DFT results

BiMoN3 (space group Ama2), +1% uniaxial strain along [100]
functional: PBEsol
effective mass of electrons: 0.37 m₀

O6 V1 Y3 (space group R3, No. 146)
functional: MS1
remark: doubtful: the run may have ended in a false, metastable or unconverged electronic or spin state
near-Fermi-level density of states (DOS, window half-width ≈ 0.2 eV): 0.527 states/eV per atom
spin polarization P close to the Fermi level: 100 %

As1 Ca1 Li2 P1 (space group I4mm, No. 107)
functional: PBEsol
mean atomic volume: 17.9 A^3/atom

FeAu (space group R-3m), spins ferromagnetic
functional: PBEsol
mean atomic volume: 14.5 A^3/atom

O2 Si1 (space group P6<sub>3</sub>22, No. 182), uniaxially strained by -2.4% along [11-20], zero transverse strain
functional: TASK
calculated E<sub>g</sub>^dir: 8.689 eV
expt.: unstrained O2 Si1 (P42/mnm): optical gap 8.75 eV (single crystal, 290 K, optical absorption threshold)

Co1 Ni3 Sn3 (space group Cm, No. 8)
functional: LDA
remark: doubtful: it includes the strain energy of another functional's geometry
E<sub>form</sub>: -0.09 eV/atom

Mn1 Ni5 Rh1 Ta1 (space group Pmmm, No. 47), uniaxial strain ε = -1.6% along [010]
functional: vdW-DF-C09
net magnetization: 0.53 μB per atom

C<sub>10</sub>H<sub>18</sub>Br<sub>2</sub>N<sub>4</sub>S<sub>2</sub>Sn (space group P-1, No. 2), pressure: 6 GPa
functional: rVV10
remark: doubtful: the cell's symmetry or starting geometry may have kept it from a lower structure
calculated energy band gap: 3.11 eV

ordered ZnS<sub>0.25</sub>Te<sub>0.75</sub> (space group P3m1, No. 156)
functional: PBEsol
bulk modulus B: 55 GPa

La8Bi2Te4SeS (space group C2/m)
functional: HSE06
E<sub>form</sub>: -1.79 eV/atom

Cs3NbO4 (space group Imm2), -0.75% biaxial strain in the (001) plane
functional: HSE06
mean atomic volume: 26.7 A^3/atom

Li3 Pd2 Pt1 Si3 Y3 (space group Cm, No. 8), Cm-type ordering
functional: PBEsol
density ρ: 6.651 g/cm³
⟨d<sub>NN</sub>⟩: 2.742 Å
cell length a: 7.810 Å
lattice constant b: 13.52 Å
unit cell dimension c: 7.818 Å
lattice parameter β (conventional cell): 109.4 °

F1 Lu1 O1 (space group R-3m, No. 166)
functional: PBEsol
remark: doubtful
direction-averaged hole mass m<sub>h</sub> (harmonic mean): 1.481 m₀

Se2 Te2 Ti1 Zr1 (space group P3m1, No. 156), pressure: 1.5 GPa
functional: r2SCAN
near-Fermi-level density of states (DOS, window half-width ≈ 0.2 eV): 0.276 states/eV per atom

Cd3 In4 (space group R-3m, No. 166), pressure: 1.5 GPa
functional: r2SCAN
mean atomic volume: 24.3 A^3/atom

F6 Fe1 Ga1 In1 (space group C2, No. 5)
functional: r2SCAN
net magnetization: 0.44 μB per atom

Au1 Mo3 (space group Pm-3n, No. 223)
functional: AM05
near-Fermi-level density of states (DOS, window half-width ≈ 0.2 eV): 0.741 states/eV per atom

Cs2 Mg1 Si1 (space group Cmcm, No. 63)
functional: HSE06
calculated energy band gap: 0.69 eV

Ag2 Ga1 In1 Pt4 (space group P4/mmm, No. 123), (001) in-plane biaxial strain of -2%
functional: r2SCAN
cell length a: 2.886 Å
unit cell dimension c: 30.63 Å
density ρ: 15.38 g/cm³
⟨d<sub>NN</sub>⟩: 2.750 Å
min. Ag–1NN distance: 2.882 Å
maximum first-shell Ag–neighbour separation r<sub>max</sub>: 2.910 Å

VSn3S4Te4 (space group P3m1)
functional: LDA
remark: doubtful: it includes the strain energy of another functional's geometry
E<sub>form</sub>: -0.31 eV/atom

ZrW2NbC4 (space group C2/m), +1.6% biaxial strain in the (001) plane
functional: PET-OMat-S (machine-learned potential)
mean atomic volume: 11.5 A^3/atom

Ga1 In5 P3 Sb3 (space group Pmm2, No. 25)
functional: HSE06
calculated E<sub>g</sub>^dir: 0.387 eV

MnCu2 (space group P21/m)
functional: BEEF-vdW
remark: doubtful: it includes the strain energy of another functional's geometry
E<sub>form</sub>: 0.08 eV/atom

Ge1 Hf2 O8 Si1 (space group P-4m2, No. 115), (001) in-plane biaxial strain of +0.5%
functional: PET-MAD-S 1.6+D3(BJ) (machine-learned potential)
mean atomic volume: 11.8 A^3/atom

Co2 In2 Pd1 Pt1 (space group P3m1, No. 156)
functional: HSE06
calculated energy band gap: 0.00 eV

UCo5Si3 (space group P4/mmm), +2.25% biaxial strain in the (001) plane, other dimensions held
functional: PBEsol+SOC
largest absolute orbital contribution to an atom's magnetic moment: 2.214 Bohr magnetons

Al1 Cu2 Ga1 Y1 (space group I4mm, No. 107)
functional: vdW-DF2
near-Fermi-level density of states (DOS, window half-width ≈ 0.2 eV): 0.550 states/eV per atom

anatase-type SnO2 (space group I41/amd)
functional: RPA@r²SCAN
E<sub>form</sub>: -1.84 eV/atom
expt.: SnO2 (tetragonal, P42/mnm): formation enthalpy -577.6 kJ/mol (298.15 K)

RbAgCdS2 (space group P2/c)
functional: r2SCAN
density ρ: 4.541 g/cm³
⟨d<sub>NN</sub>⟩: 2.626 Å
cell length a: 7.683 Å
lattice constant b: 6.040 Å
unit cell dimension c: 6.367 Å
lattice parameter β (conventional cell): 113.7 °

Ag3In2 (space group P-3m1)
functional: LDA
lowest Γ-point phonon frequency excluding acoustic modes (imaginary reported as negative): 62.37 cm^-1

Hf3 Ni1 Sb2 Zr3 (space group P-62m, No. 189)
functional: HSE06
remark: doubtful: it includes the strain energy of another functional's geometry
E<sub>form</sub>: -0.67 eV/atom

Sn1 Ti7 (space group I4/mmm, No. 139)
functional: PBEsol
remark: without LO-TO splitting
highest phonon wavenumber at q = 0 (without LO–TO splitting): 259 cm^-1